First-principles data

formula & system & experiment & theory & volume [Å³/atom] \\
\hline
w-boron monoarsenide & (0001)-plane biaxial strain: +2.4% & unstrained BAs (F-43m): volume 13.63 Å³/atom (diffraction) & GFN1-xTB (tight binding) & 14 \\